DFT results

Formula & Symmetry & System & Theory & Remark & Result & measured \\
\hline
orthorhombic Mn2SiO4 & Pnma & - & optB88-vdW & - & longitudinal sound velocity 6.60 km/s; transverse sound speed c_T 3.24 km/s; Debye temp. 475 K & longitudinal speed of sound 6.99 km/s (300 K, isotropic average, from elastic constants), transverse speed of sound 3.636 km/s (olivine, single crystal, 298 K, Hill average of single-crystal constants, resonance), Debye temperature 535 K (300 K, from elastic constants) \\
hexagonal Fe2Se3O9 & P63/m & - & HSE06+D3 & D3 may have made this false; in its own antiferromagnetic order & total magnetic moment per atom 0.00 μB per atom & - \\
VAu2 & Cmcm & - & MACE-MPA-0 (a learned potential that was trained on PBE), at its own relaxed structure and not DFT's & in space group I4/mmm & E_form 0.02 eV atom⁻¹ & - \\
almandine (Al2Fe3Si3O12) & - & - & PBEsol, at 300 K with vibrations, on the crystal relaxed again in that & - & average volume per atom 9.6 Å^3/atom & volume 9.57 Å³/atom (293 K, diffraction) \\
orthorhombic Nb2K4S11 & Pca21 & geometry: r2SCAN-rVV10 & G0W0@r2SCAN, plus r2SCAN's shift by spin-orbit coupling & - & calculated direct band gap 2.87 eV & - \\
ferroelectric NaNO2 & - & - & hybrid DFT (HSE06) & the highest polar mode's & zone-center TO phonon frequency 1428 cm-1 & - \\
cubic perovskite MnKF3 & - & - & B3LYP & - & E_form -3.07 eV atom⁻¹ & - \\
h-MnLuO3 & P63cm & - & DFT (r2SCAN) & - & atomization energy per atom 6.24 eV atom⁻¹ & - \\
TlCl & Pm-3m & - & r2SCAN+D3 & D3 may have made this false & top Γ-point phonon frequency ν_max with the long-range dipole-dipole (LO-TO) correction 166 cm-1; LO phonon frequency at Γ 166 cm-1 & zone-centre LO phonon 159 cm⁻¹ \\
monoclinic Li2WO6Te & P21/c & using the r²SCAN-relaxed structure & G0W0@r2SCAN & - & calculated direct band gap 5.80 eV & - \\
cubic PbCsCl3 & - & geometry: r2SCAN-rVV10 & G0W0@PBE & - & calculated E_gap 3.51 eV & - \\
monoclinic Pb3BiP3O12 & Cc & - & hybrid DFT (HSE06) & - & calculated E_gap 5.07 eV & - \\